DFT results

AM05 run on NbTaCo4 (space group F-43m, cubic) (remark: doubtful: it includes the strain energy of another functional's geometry) finished: formation enthalpy = -0.26 eV per atom
GGA-PBE run on MoReP2Cl2 (space group Cm), -4.5% biaxial strain in the (100) plane finished: average DOS within approximately ±0.2 eV of the Fermi level = 0.483 states/eV per atom
PET-OMat-S+D3(BJ) (machine-learned potential) run on Mg2SnSiN4 (space group I-4, tetragonal), -0.75% uniaxial strain along [100] (remark: without LO-TO splitting) finished: maximum zone-center phonon frequency (no LO-TO splitting) = 770 1/cm
GGA-PBE run on WO3 (space group Im-3) finished: unit cell dimension a = 7.645 Å, ρ_calc = 6.893 g/cm3, average nearest-neighbor distance ⟨d_NN⟩ = 1.911 Å, minimum nearest-neighbour distance for W = 1.911 Å [experiment: WO3 (P21/c): density 7.16 g/cm³ (specific gravity)]
r²SCAN run on PbGe9 (space group Imm2) (remark: doubtful) finished: average DOS within approximately ±0.2 eV of the Fermi level = 0.035 states/eV per atom
r2SCAN+rVV10 run on lithium aluminum bromide, 2D slab, on the lattice of LiAlCl4 finished: ionization potential (IP) = 6.70 eV
r2SCAN+rVV10 run on tantalum(V) oxide (space group P2_1/m, monoclinic) (remark: doubtful: it relaxed to a cell whose proportions differ from the given one's by over 8%; without LO-TO splitting) finished: maximum zone-center phonon frequency (no LO-TO splitting) = 945 1/cm
PW91 run on calcium nitride hydride (space group P-3m1, trigonal), +1.5% shear strain between [11-20] and [1-100] finished: minimum optical phonon frequency ω_min at the Γ point (imaginary modes negative) = 178.1 1/cm
r²SCAN run on Pb3SeTe2 (space group P3m1, trigonal) finished: volume per atom = 43.1 Å3/atom
PET-MAD-S 1.6 (machine-learned potential) run on Mg5STe4 (space group I4/mmm) finished: volume per atom = 24.8 Å3/atom
SevenNet-0 (machine-learned potential) run on SnGe2SiO8 (space group C2), +3% biaxial strain in the (100) plane finished: energy difference ΔE with respect to the unstrained lattice = 3.086 meV/atom, average in-plane stress (tensile positive) = 0.999 GPa
mBJ run on caesium germanium iodide (space group R3m, rhombohedral) finished: calculated E_gap = 0.60 eV [experiment: band gap 1.6 eV]
r2SCAN+D4 run on 6H-silicon carbide (space group P6_3mc, hexagonal), started as P63mc (remark: doubtful: it includes the strain energy of another functional's geometry) finished: energy difference ΔE with respect to the R3m phase = -0.79 meV/atom
GGA-PBEsol run on InGaNSb (space group P3m1, trigonal), -0.5% biaxial strain in the (0001) plane finished: (0001) out-of-plane strain = 0.383 %
GGA-PBEsol run on Zr2VRu3Si3 (space group Amm2, orthorhombic), -1.5% uniaxial strain along [100] (remark: doubtful) finished: largest single-site spin moment (m_max) = 0.530 μB
HSE06@PBE run on MgPb2Zn5Te8 (space group P3m1), on the lattice of MgCd2Zn5Te8 finished: calculated E_gap = 1.00 eV
rigid-ion Morse (force field) run on Mg4Zn3O7 (space group C2/m, monoclinic), C2/m order with 43% unlike pairs finished: ΔE vs. Cm order = -0.318 meV/atom
DFT-LDA run on ZrTiN2 (space group P-6m2, hexagonal), +1.5% biaxial strain in the (0001) plane finished: average DOS within approximately ±0.2 eV of the Fermi level = 0.251 states/eV per atom, energy difference ΔE with respect to the unstrained lattice = 8.508 meV/atom, average in-plane stress (tensile positive) = 9.335 GPa
revPBE+U run on Pb2MgMoO6 (space group C2/m, monoclinic) finished: calculated E_gap = 1.73 eV
PET-OMAD-S (machine-learned potential) run on stannous oxide, 2D slab, +4.8% uniaxial strain along a shortest lattice vector finished: energy difference ΔE with respect to the unstrained lattice = 0.397 meV/atom, in-plane uniaxial stress (+ tensile, − compressive) = 0.140 N/m
PET-OMat-S+D3(BJ) (machine-learned potential) run on Sc2PCl2Br (space group P2/m, monoclinic) finished: formation enthalpy = -1.63 eV per atom
HSE06@PBE run on Ga3AlP4 (space group Cm, monoclinic) finished: calculated E_gap = 2.20 eV
PBE+D3(BJ) run on WMoO4 (space group P-6m2) finished: harmonic mean of the directional hole effective masses = 0.494 m_0
r²SCAN run on RuCuAl4 (space group P2_1/m, monoclinic), -3% uniaxial strain along [001] finished: average DOS within approximately ±0.4 eV of the Fermi level = 0.383 states/eV per atom